First-principles data

crystal  symmetry  case  theory  result  observed
Mo3 Nb2  -  (100) thin film, about 13 Å thick ({211} on the underlying cubic axes)  DFT-PBE  lattice parameter along the a axis 2.796 Å; unit-cell parameter b 4.532 Å; avg. NN distance r_NN 2.652 Å; vertical height h between the lowest and highest atoms 11.38 Å  -
B2 In1 O6 V1  No. 148  vanadium-site lead, 1 in 4  DFT-PBE  lattice parameter along the a axis 4.811 Å; unit cell dimension c 15.89 Å; mean dopant-site bond length (CN = 6) 2.442 Å; change in average atomic volume 5.977 %  -
Al1 N3 Sc1 Y1  No. 156  -  DFT (LDA)  lattice parameter along the a axis 3.155 Å; unit cell dimension c 7.644 Å; D_calc 5.113 g/cc; avg. NN distance r_NN 2.192 Å; separation of the closest pair of atoms 2.124 Å  -
Se2 Ta1  -  tantalum-site vanadium in a sheet, 1 in 12  DFT (r2SCAN)  lattice parameter along the a axis 3.522 Å; vertical height h between the lowest and highest atoms 3.254 Å; mean dopant-site bond length (CN = 6) 2.583 Å; relative variation of the area per atom 0.452 %  -
Ga1 Th2  No. 140  -  DFT (r2SCAN)  lattice parameter along the a axis 7.539 Å; unit cell dimension c 5.852 Å; D_calc 10.66 g/cc; avg. NN distance r_NN 3.104 Å; separation of the closest pair of atoms 2.926 Å  a = 7.481, c = 5.95 Å (diffraction)
Mg1 O3 Zn2  No. 8  magnesium-site lanthanum (site 1 of 2), 1 in 6  DFT-PBEsol  lattice parameter along the a axis 11.87 Å; unit-cell parameter b 3.318 Å; unit cell dimension c 7.720 Å; mean dopant-site bond length (CN = 4) 2.260 Å; change in average atomic volume 4.264 %  -
Ge2 S1 Sn1 Te2  No. 156  -  DFT-PBE  lattice parameter along the a axis 4.191 Å; unit cell dimension c 10.86 Å; D_calc 5.543 g/cc; avg. NN distance r_NN 2.813 Å; mean interatomic distance between sulfur and its 6 nearest neighbouring atoms 2.929 Å  -
W9Ge6Si10Sb2  Cm  close pair  DFT-PBE  lattice parameter along the a axis 8.822 Å; unit-cell parameter b 9.957 Å; unit cell dimension c 9.962 Å; d_min(Sb–Sb) 2.889 Å  -
1T-NbS2  -  sulfur-site nitrogen, under +1% of biaxial strain in the (0001) plane, 1 in 18  PBE+D3(BJ)  lattice parameter along the a axis 3.350 Å; unit cell dimension c 5.711 Å; mean dopant-site bond length (CN = 3) 2.016 Å; change in average atomic volume 0.082 %  -
Te2 Zr1  No. 164  tellurium-site iodine, under -0.75% of biaxial strain in the (0001) plane, 1 in 18  PBE+D3(BJ)  lattice parameter along the a axis 3.846 Å; unit cell dimension c 6.607 Å; mean dopant-site bond length (CN = 3) 2.943 Å; change in average atomic volume 0.628 %  -
OsO3  Pm-3m  H substituting for O, 1 in 24  DFT-PBE  lattice parameter along the a axis 3.755 Å; mean dopant-site bond length (CN = 2) 1.906 Å; change in average atomic volume -0.214 %  -
zinc-blende AlN  -  -  DFT-PBE  lattice parameter along the a axis 4.403 Å; D_calc 3.189 g/cc; avg. NN distance r_NN 1.907 Å; separation of the closest pair of atoms 1.907 Å  a = 4.38 Å (zincblende, 298 K); AlN (P63mc): density 3.25 g/cm³ (ceramic)